Computed values

r2SCAN meta-GGA run on Ni3O in P6322 finished: average DOS within approximately ±0.2 eV of the Fermi level = 0.865 states/eV per atom, spin polarization around the Fermi energy = -84.89 %, largest local magnetic moment (spin contribution) = 0.960 μB
r2SCAN meta-GGA run on Ta2Nb3 in R-3m finished: average DOS within approximately ±0.2 eV of the Fermi level = 1.246 states/eV per atom, arithmetic mean of the Voigt and Reuss shear moduli = 51.33 GPa, Young's modulus E in the Hill approximation = 141.1 GPa, single-crystal elastic constant C11 = 249.4 GPa, single-crystal elastic constant C12 = 153.8 GPa, single-crystal elastic constant C13 = 153.9 GPa
DFT (PBEsol) run on AlB2-type NbB₂, +2% biaxial strain in the (11-20) plane finished: average DOS within approximately ±0.2 eV of the Fermi level = 0.357 states/eV per atom, mean Fermi velocity ⟨v_F⟩ = 7.920 10⁵ m/s, direction-averaged Drude plasma frequency = 8.336 eV, orientationally averaged ρλ figure of merit = 6.109 10⁻¹⁶ Ω m², strain-induced change in total energy = 14.16 meV/atom, avg. in-plane stress (+ = tension) = 12.04 GPa
DFT (PBE) run on Pt-Al compound Pt₂Al₃ in P3̄m1, No. 164, +3% biaxial strain in the (0001) plane, other dimensions held finished: average DOS within approximately ±0.2 eV of the Fermi level = 0.187 states/eV per atom
PW91+SOC run on alpha-Sn, +2% uniaxial strain along [111], other dimensions held finished: average DOS within approximately ±0.2 eV of the Fermi level = 0.078 states/eV per atom
r2SCAN meta-GGA run on L11 PtCu (remark: doubtful) finished: average DOS within approximately ±0.2 eV of the Fermi level = 0.391 states/eV per atom
r2SCAN meta-GGA run on C1 N1 Ru1 Ti1 in P3m1, No. 156 finished: average DOS within approximately ±0.2 eV of the Fermi level = 0.450 states/eV per atom, mean Fermi velocity ⟨v_F⟩ = 3.281 10⁵ m/s, direction-averaged Drude plasma frequency = 3.809 eV, ħω_p,ab = 4.577 eV, bare c-axis plasma frequency ω_p,c = 1.271 eV, orientationally averaged ρλ figure of merit = 13.34 10⁻¹⁶ Ω m²
DFT (PBE) run on lutetium ruthenium silicide LuRu₂Si₂ in I4/mmm, No. 139 finished: average DOS within approximately ±0.2 eV of the Fermi level = 0.499 states/eV per atom
revPBE run on zirconium tungsten aluminum carbide ZrWAlC in P6̄m2, No. 187 finished: average DOS within approximately ±0.2 eV of the Fermi level = 0.563 states/eV per atom
DFT (PBEsol) run on vanadium tantalum carbide VTa₂C₃ in P3̄m1, No. 164 finished: average DOS within approximately ±0.2 eV of the Fermi level = 0.403 states/eV per atom
PW91 run on tantalum titanium niobium nitride TaTiNbN₃ in I4mm, No. 107 finished: average DOS within approximately ±0.2 eV of the Fermi level = 0.449 states/eV per atom
r2SCAN meta-GGA run on Pd in Fm3̄m, No. 225 finished: average DOS within approximately ±0.2 eV of the Fermi level = 2.045 states/eV per atom, mean Fermi velocity ⟨v_F⟩ = 2.923 10⁵ m/s, direction-averaged Drude plasma frequency = 7.304 eV, orientationally averaged ρλ figure of merit = 4.456 10⁻¹⁶ Ω m² [measured: plasma energy 5.67 eV (from infrared Drude fit, optical)]
PBE+rVV10L run on γ-CuTi-type TiAg, +3% biaxial strain in the (001) plane finished: average DOS within approximately ±0.2 eV of the Fermi level = 0.454 states/eV per atom, avg. in-plane stress (+ = tension) = 3.633 GPa
DFT-LDA run on rock-salt SnAs in Fm3̄m, No. 225, +2% uniaxial strain along [001], other dimensions held finished: average DOS within approximately ±0.2 eV of the Fermi level = 0.317 states/eV per atom, mean Fermi velocity ⟨v_F⟩ = 14.82 10⁵ m/s
DFT (PBEsol) run on rock-salt ZrN in Fm3̄m, No. 225, -1% biaxial strain in the (001) plane finished: average DOS within approximately ±0.2 eV of the Fermi level = 0.321 states/eV per atom, mean Fermi velocity ⟨v_F⟩ = 10.43 10⁵ m/s, direction-averaged Drude plasma frequency = 9.013 eV, ħω_p,ab = 9.058 eV, bare c-axis plasma frequency ω_p,c = 8.922 eV, orientationally averaged ρλ figure of merit = 6.539 10⁻¹⁶ Ω m² [measured: ZrN (Fm-3m): plasma energy 7.35 eV (film, 295 K, Drude-Lorentz fit to published optical spectra), plasma energy 8.08 eV (film, Drude-Lorentz fit to a published dielectric function), plasma energy 7.66 eV (film, 295 K, Drude-Lorentz fit to published optical spectra)]
DFT (PBEsol) run on Ru2GeHf in P4/mmm (remark: doubtful) finished: average DOS within approximately ±0.2 eV of the Fermi level = 0.308 states/eV per atom
r2SCAN meta-GGA run on PtCoO2 in R-3m (remark: doubtful) finished: average DOS within approximately ±0.2 eV of the Fermi level = 0.113 states/eV per atom
r2SCAN+SOC run on Hf2ZrTiN4 in P4mm finished: average DOS within approximately ±0.2 eV of the Fermi level = 0.354 states/eV per atom
DFT (PBEsol) run on tantalum molybdenum carbide Ta₃MoC₂ in P3m1, No. 156 finished: average DOS within approximately ±0.2 eV of the Fermi level = 0.302 states/eV per atom, arithmetic mean of the Voigt and Reuss shear moduli = 146.9 GPa, Young's modulus E in the Hill approximation = 374.0 GPa, single-crystal elastic constant C11 = 496.5 GPa, single-crystal elastic constant C12 = 163.4 GPa, single-crystal elastic constant C13 = 158.9 GPa
DFT (PBEsol) run on tungsten silicide WSi in Pm3̄m, No. 221 finished: average DOS within approximately ±0.2 eV of the Fermi level = 1.073 states/eV per atom, mean Fermi velocity ⟨v_F⟩ = 4.612 10⁵ m/s, arithmetic mean of the Voigt and Reuss shear moduli = 63.69 GPa, Young's modulus E in the Hill approximation = 176.1 GPa, single-crystal elastic constant C11 = 293.3 GPa, single-crystal elastic constant C12 = 227.8 GPa
r2SCAN meta-GGA run on WC-type MoP, +1.5% uniaxial strain along [1-100] finished: average DOS within approximately ±0.2 eV of the Fermi level = 0.388 states/eV per atom, mean Fermi velocity ⟨v_F⟩ = 6.196 10⁵ m/s, direction-averaged Drude plasma frequency = 5.456 eV, orientationally averaged ρλ figure of merit = 11.31 10⁻¹⁶ Ω m², strain-induced change in total energy = 3.032 meV/atom, axial stress under uniaxial loading (tensile positive) = 4.375 GPa
r2SCAN+SOC run on Ag-Cu-Ti compound AgCuTi₂ in P3m1, No. 156 finished: average DOS within approximately ±0.2 eV of the Fermi level = 0.743 states/eV per atom, mean Fermi velocity ⟨v_F⟩ = 1.973 10⁵ m/s
DFT (PBEsol) run on palladium zirconium silicide Pd₂ZrSi₂ in I4/mmm, No. 139 finished: average DOS within approximately ±0.2 eV of the Fermi level = 0.538 states/eV per atom, arithmetic mean of the Voigt and Reuss shear moduli = 60.59 GPa, Young's modulus E in the Hill approximation = 163.1 GPa, single-crystal elastic constant C11 = 221.5 GPa, single-crystal elastic constant C12 = 138.4 GPa, single-crystal elastic constant C13 = 150.9 GPa
DFT (PBEsol) run on L21 ScNi₂Sn finished: average DOS within approximately ±0.2 eV of the Fermi level = 0.632 states/eV per atom, mean Fermi velocity ⟨v_F⟩ = 3.754 10⁵ m/s, arithmetic mean of the Voigt and Reuss shear moduli = 57.64 GPa, Young's modulus E in the Hill approximation = 152.5 GPa, single-crystal elastic constant C11 = 190.2 GPa, single-crystal elastic constant C12 = 120.5 GPa
DFT (PBE) run on Ga2Ge in I4/mcm finished: average DOS within approximately ±0.2 eV of the Fermi level = 0.385 states/eV per atom
DFT (PBE) run on Cu-Ru-Al compound CuRu₃Al₂ in P3̄m1, No. 164 finished: average DOS within approximately ±0.2 eV of the Fermi level = 1.072 states/eV per atom
DFT-LDA run on RuO2 in P42/mnm finished: average DOS within approximately ±0.2 eV of the Fermi level = 0.542 states/eV per atom
r2SCAN+SOC run on NbPt in P63/mmc finished: average DOS within approximately ±0.2 eV of the Fermi level = 0.891 states/eV per atom, mean Fermi velocity ⟨v_F⟩ = 3.602 10⁵ m/s
DFT (PBE) run on calcium nitride Ca₂N in R3̄m, No. 166, at 1 GPa finished: average DOS within approximately ±0.2 eV of the Fermi level = 0.295 states/eV per atom, mean Fermi velocity ⟨v_F⟩ = 4.695 10⁵ m/s, direction-averaged Drude plasma frequency = 2.745 eV, ħω_p,ab = 3.286 eV, bare c-axis plasma frequency ω_p,c = 1.006 eV, orientationally averaged ρλ figure of merit = 31.09 10⁻¹⁶ Ω m² [measured: Ca2N (R-3m) at ambient pressure: plasma energy 2.78 eV (Drude-Lorentz fit to reflectivity)]
DFT (PBEsol) run on C1 N1 Ti2 in P4/mmm, No. 123 finished: average DOS within approximately ±0.2 eV of the Fermi level = 0.306 states/eV per atom, mean Fermi velocity ⟨v_F⟩ = 6.122 10⁵ m/s, direction-averaged Drude plasma frequency = 5.912 eV, ħω_p,ab = 5.795 eV, bare c-axis plasma frequency ω_p,c = 6.140 eV, orientationally averaged ρλ figure of merit = 9.161 10⁻¹⁶ Ω m²
DFT (PBE) run on V in Im3̄m, No. 229, +1.5% uniaxial strain along [001], other dimensions held finished: average DOS within approximately ±0.2 eV of the Fermi level = 1.827 states/eV per atom, mean Fermi velocity ⟨v_F⟩ = 3.823 10⁵ m/s, direction-averaged Drude plasma frequency = 7.928 eV, ħω_p,ab = 7.963 eV, bare c-axis plasma frequency ω_p,c = 7.858 eV, orientationally averaged ρλ figure of merit = 3.543 10⁻¹⁶ Ω m² [measured: unstrained V (Im-3m): plasma energy 4.92 eV (from infrared Drude fit, optical), plasma energy 4.9 eV (295 K, Drude fit), plasma energy 5.2 eV]
DFT (PBEsol) run on shandite Rh₃Sn₂S₂ in R3̄m, No. 166 finished: average DOS within approximately ±0.2 eV of the Fermi level = 0.572 states/eV per atom